First-principles data

[our DFT code (PBEsol)] Si: silicon with 2 B and 1 Pt added, and 1 Si removed, in charge state −2, structure bae8dd: energy relative to the initial configuration = 0.21 eV
[VASP (PBEsol)] Be-doped BAs (10^19 cm⁻³) grown at 800 °C with an anion share of 0.5: log10 p (cm^-3) = 19.00, log₁₀ of the solubility C_sol in cm⁻³ = 19.67, chemical-potential supersaturation = -0.284 eV
[r2SCAN+rVV10] GdIBr2 (C2/m): calculated energy band gap = 2.97 eV
[r2SCAN+rVV10] Ge3S4F4 (P-4): E_f = -1.37 eV per atom
[our DFT code (PBEsol+U)] a hole in rutile SiO2 at strains of −2% and −2%: polaron stabilisation energy = -0.253 eV, hopping barrier = 0.397 eV, optical depth of the trap = 1.46 eV
[r2SCAN+rVV10] rubidium monoxide (P-3m1): volume per atom = 28.0 Å^3/atom; vs experimental value: Rb2O (Fm-3m): volume = 25.52 Å³/atom (diffraction)
[VASP (PBE)] ⅔ CF3 + ⅓ P on Ge(111): energy change upon grafting = 0.698 eV per site
[VASP (PBEsol)] RuAl (B2) at Al richness 0.6: exposure percentage of the dominant crystal planes = 93.4 %, average work function = 3.24 eV, mean surface stress ⟨f⟩ = -1.70 N/m
[PBEsol] RhNiSb2Te2 (P-1): net spin moment = 0.00 Bohr magnetons per atom
[r2SCAN] Pt3SmSi (P4mm): volume per atom = 18.0 Å^3/atom
[r2SCAN] calcium antimonide (Pnma): volume per atom = 32.3 Å^3/atom
[PBE] L21 InAu2Th(110): work function Φ = 3.99 eV
[r2SCAN] Rh2YSb (Fm-3m): ρ_calc = 9.55 g/cm^3, E_coh per atom = 5.13 eV per atom, Fermi-level density of states = 0.93 per eV per atom
[r2SCAN] Al2CuPt4Co (P4/mmm), interstitial hydrogen atom (H_i): Eb of one added H atom = -0.60 eV, effective volume of one added hydrogen atom = 2.7 Å³, ΔM_tot of the cell on adding one H atom = -0.44 μB
[r2SCAN] BeTa2 (I4/mcm): net spin moment = 0.00 Bohr magnetons per atom
[VASP (PBEsol with hybrid band edges)] ZnO grown in a hydrogen ambient (10^0 bar, 1200 °C, anion share 0.85) with Li at a doping level of 10^15.3 cm⁻³ and given a post-growth anneal at 950 °C (remark: hydrogen from H2 or its compound with the anion, whichever gives it the lower chemical potential): electron chemical potential at 300 K = 0.510 eV, log₁₀ of the solubility C_sol in cm⁻³ = 21.18, chemical-potential supersaturation = -1.66 eV
[PET-MAD, on a structure that it relaxed and DFT didn't] RhNbP(210) (Pnma): H adsorption energy from a machine-learned potential (structure relaxed with the same potential) = -0.58 eV, S adsorption energy from a machine-learned potential (structure relaxed with the same potential) = -2.04 eV, ΔE_ads(H*) − ΔE_ads(S*) (MLFF energies, MLFF-optimised structures) = 1.47 eV
[our DFT code (r2SCAN, Freysoldt)] four-coordinate vacancy with Zr and Al neighbors in Y2O3 (Δμ(O) = −4 eV): first-electron trap depth = 2.21 eV, lattice relaxation energy for the first electron = 0.981 eV, effective electron correlation energy U = 0.840 eV
[HSE06 defect energies in mass action] 4H-SiC crystal grown in hydrogen (10^−1 bar, 2100 °C, anion share 1) with Al incorporated at 10^20 cm⁻³ (remark: hydrogen from H2 or its compound with the anion, whichever gives it the lower chemical potential): log10 p (cm^-3) = 18.92, log₁₀ of the solubility C_sol in cm⁻³ = 20.20, chemical-potential supersaturation = -0.172 eV
[HSE06+D3] β-digallium triselenide (Cc): calculated Eg^dir = 2.19 eV, ρ_calc = 5.26 g/cm^3, formation energy with respect to competing phases = -29 meV atom⁻¹; vs experimental value: band gap = 1.98 eV (β, 300 K, electrical)
[r2SCAN] GdBC (P-6m2): maximum local magnetic moment = 7.02 μB, volume magnetization μ0M = 0.00 T, modulus of the electron spin polarization P(EF) = 0.0 %, min(E_non-FM) − EFM = -8 meV per magnetic atom
[r2SCAN] PdIrMo (P2/m): E_f = -0.22 eV per atom
[r2SCAN] SnAuMgLi (F-43m): ρ_calc = 7.71 g/cm^3, E_coh per atom = 2.82 eV per atom, Fermi-level density of states = 0.164 per eV per atom
[r2SCAN] MgCs2H4 (I4/mmm): volume per atom = 19.6 Å^3/atom; vs experimental value: MgCs2H4 (Pnma): volume = 23.59 Å³/atom (diffraction)